GFN1-xTB (tight binding) gives WMo3S8 in Pmm2 (remark: doubtful: it relaxed to a cell whose proportions differ from the given one's by over 8%) a V/N of 17.6 Å3/atom. rev-vdW-DF2 gives PbSn2O3 in P4/nmm (-1.5% uniaxial strain parallel to [001]) a V/N of 18.6 Å3/atom. PBE+D3(BJ) predicts that WMoS4 in R3m (+2% uniaxial strain parallel to [11-20]) has a V/N of 17.5 Å3/atom. r2SCAN+D3(BJ) predicts that In2TeSe in R3m has a V/N of 32.7 Å3/atom. CHGNet 0.3.0 (machine-learned potential) predicts that SnGeSi in Imm2 (under biaxial strain of -0.8% in the (100) plane) (remark: doubtful: it relaxed to a cell whose proportions differ from the given one's by over 8%) has a V/N of 26.3 Å3/atom. r2SCAN gives CaSO4 in F-43m (-1% uniaxial strain along [111]) a V/N of 25.4 Å3/atom. As measured, unstrained CaSO4 (Cmcm) has a volume of 12.76 Å³/atom (diffraction). PBE gives W2CuAl5 in P4/mmm (under biaxial strain of -1.6% in the (110) plane) a V/N of 14.4 Å3/atom. GFN1-xTB (tight binding) gives Nb in Fm-3m a V/N of 19.1 Å3/atom. Experiment gives Nb (Im-3m) a volume of 18.56 Å³/atom (diffraction). PBE+D3(BJ) gives SnPtTe4 in P2/m (-2% uniaxial strain along [010]) a V/N of 26.8 Å3/atom. RPBE predicts that GeBiSbTe4 in I-4m2 has a V/N of 35.0 Å3/atom. PBE predicts that anti-NiAs-type NbN (initial space group P63/mmc) has a V/N of 10.7 Å3/atom. When it is measured, the volume is 10.55 Å³/atom (diffraction). rigid-ion Morse (force field) predicts that β-Li2TiO3 (under biaxial strain of -1% in the (100) plane) has a V/N of 9.0 Å3/atom. As measured, unstrained Li2TiO3 (C2/c) has a volume of 8.86 Å³/atom (diffraction).